First-principles data

| Compound | Space group | Functional | Result | measured |
|---|---|---|---|---|
| layered LiCoO₂ | - | PBEsol, harmonic | lowest optical phonon at Γ (negative if imaginary) by PBEsol 239 cm⁻¹; highest phonon at Γ without the LO shift by PBEsol 585 cm⁻¹; lowest phonon among the waves that double the cell (negative if imaginary) by PBEsol 84 cm⁻¹; most imaginary phonon (negative, or 0 if there is none) by PBEsol 0 cm⁻¹; top of the phonon spectrum by PBEsol 624 cm⁻¹; mean phonon frequency by PBEsol 410 cm⁻¹ | highest zone-centre phonon 595 cm⁻¹ (rhombohedral layered, Raman spectroscopy) |
| NaNi₃O₆ | No. 12 | PBEsol, harmonic | lowest optical phonon at Γ (negative if imaginary) by PBEsol 108 cm⁻¹; highest phonon at Γ without the LO shift by PBEsol 633 cm⁻¹; lowest phonon among the waves that double the cell (negative if imaginary) by PBEsol 31 cm⁻¹; most imaginary phonon (negative, or 0 if there is none) by PBEsol 0 cm⁻¹; top of the phonon spectrum by PBEsol 645 cm⁻¹; mean phonon frequency by PBEsol 391 cm⁻¹ | - |
| Sr₂BiVO₆ | No. 36 | PBEsol, harmonic | lowest optical phonon at Γ (negative if imaginary) by PBEsol 65 cm⁻¹; highest phonon at Γ without the LO shift by PBEsol 835 cm⁻¹; lowest phonon among the waves that double the cell (negative if imaginary) by PBEsol 30 cm⁻¹; most imaginary phonon (negative, or 0 if there is none) by PBEsol 0 cm⁻¹; top of the phonon spectrum by PBEsol 859 cm⁻¹; mean phonon frequency by PBEsol 312 cm⁻¹ | - |
| Nb₅Se₂ | No. 139 | PBEsol, harmonic | lowest optical phonon at Γ (negative if imaginary) by PBEsol 31 cm⁻¹; highest phonon at Γ without the LO shift by PBEsol 232 cm⁻¹; lowest phonon among the waves that double the cell (negative if imaginary) by PBEsol -3 cm⁻¹; top of the phonon spectrum by PBEsol 251 cm⁻¹ | - |